tetragonal ferric phosphate (FePO₄) (I4₁/a) (at 6 GPa) was studied in r2SCAN, where its calculated band gap Eg equals 1.6 eV.

orthorhombic CoPtNi₂Si₄ (Fmm2) (I4mm order with 100% unlike pairs) was studied in PBEsol (remark: doubtful: it relaxed to a cell whose proportions differ from the given one's by over 8%), where its calculated band gap Eg equals 0.0 eV.

orthorhombic Zr₃Sn₃Ta₂N₂ (Fmmm) was studied in HISS, where its calculated band gap Eg equals 0.0 eV.

trigonal CsLiZrF₆ (P312) (+3% biaxial strain in the (0001) plane, other dimensions held) was studied in revTPSS, where its calculated band gap Eg equals 7.2 eV.

Within HSE06, tetragonal Ba₂Pt₃CuSn₄ (P4̄m2) (+1.5% uniaxial strain along [001]) is found to have a calculated band gap Eg of 0.0 eV.

triclinic MgGa₂Se₃Te (P1) (P1 order with 50% unlike pairs) was studied in HSE06, where its calculated band gap Eg equals 2.6 eV.

Within HSE06, Ti3SiB (Cmcm) (at 4 GPa) is found to have a calculated band gap Eg of 0.0 eV.

tetragonal Ti₃Ga (I4/mmm) (+2% biaxial strain in the (001) plane) was studied in r2SCAN-L, where its calculated band gap Eg equals 0.0 eV.

Within rev-vdW-DF2+SOC, tetragonal Fe₂CoAlC (P4/mmm) is found to have a calculated band gap Eg of 0.0 eV.

rhombohedral Cs₃Hg₃P₂ (R3̄m) was studied in HSE06, where its calculated band gap Eg equals 0.0 eV.

Within GW (G₀W₀@r2SCAN), tetragonal BeCu₂GeS₄ (I4̄) (-0.5% biaxial strain in the (001) plane) is found to have a calculated band gap Eg of 2.1 eV.

hexagonal MnNi₆Hg (P6̄m2) was studied in PBEsol+DMFT, where its calculated band gap Eg equals 0.0 eV.

Within HSE06, monoclinic Al₃GaO₄ (C2) (+2% biaxial strain in the (001) plane) is found to have a calculated band gap Eg of 3.4 eV.

C12H12N2Te2 (P-1) was studied in HSE06+D3(BJ) (remark: doubtful: the cell may not be fully relaxed), where its calculated band gap Eg equals 2.1 eV.

orthorhombic InGe₂Te₃ (Immm) (+3% biaxial strain in the (001) plane) was studied in HSE06, where its calculated band gap Eg equals 0.0 eV.

Measurements on SiO2 (P42/mnm) find an optical gap of 8.75 eV (single crystal, 290 K, optical absorption threshold). Within r2SCAN+D3(BJ), stishovite (SiO2) (P42/mnm) is found to have a calculated band gap Eg of 6.8 eV.

trigonal Cr₂BiTe₆ (P3̄1m) (spins alternating (0001) planes) was studied in HLE17, where its calculated band gap Eg equals 0.0 eV.

tetragonal Pt₅CuP (P4/mmm) (+1.2% uniaxial strain along [100]) was studied in BEEF-vdW, where its calculated band gap Eg equals 0.0 eV.

Within rMS-RPBEl, Fe7Cr6 (R-3m) (+2% biaxial strain in the (0001) plane) (remark: doubtful) is found to have a calculated band gap Eg of 0.0 eV.

Within HSE06, tetragonal V₄CrMn (P4/mmm) (+2.4% biaxial strain in the (100) plane) is found to have a calculated band gap Eg of 0.0 eV.

tetragonal PdAuGa₂ (P4/mmm) was studied in LDA, where its calculated band gap Eg equals 0.0 eV.

In experiments on unstrained CaMoO4 (tetragonal scheelite, I41/a), the band gap is 4.5 eV (single crystal, optical absorption). powellite (calcium molybdate) (+1.6% biaxial strain in the (100) plane, other dimensions held) was studied in HSEsol, where its calculated band gap Eg equals 5.0 eV.

hexagonal GdZnSi (P6̄m2) was studied in HSE06, where its calculated band gap Eg equals 0.0 eV.

orthorhombic Cd₂ZnHgTe₄ (Pmm2) was studied in M06-2X, where its calculated band gap Eg equals 3.5 eV.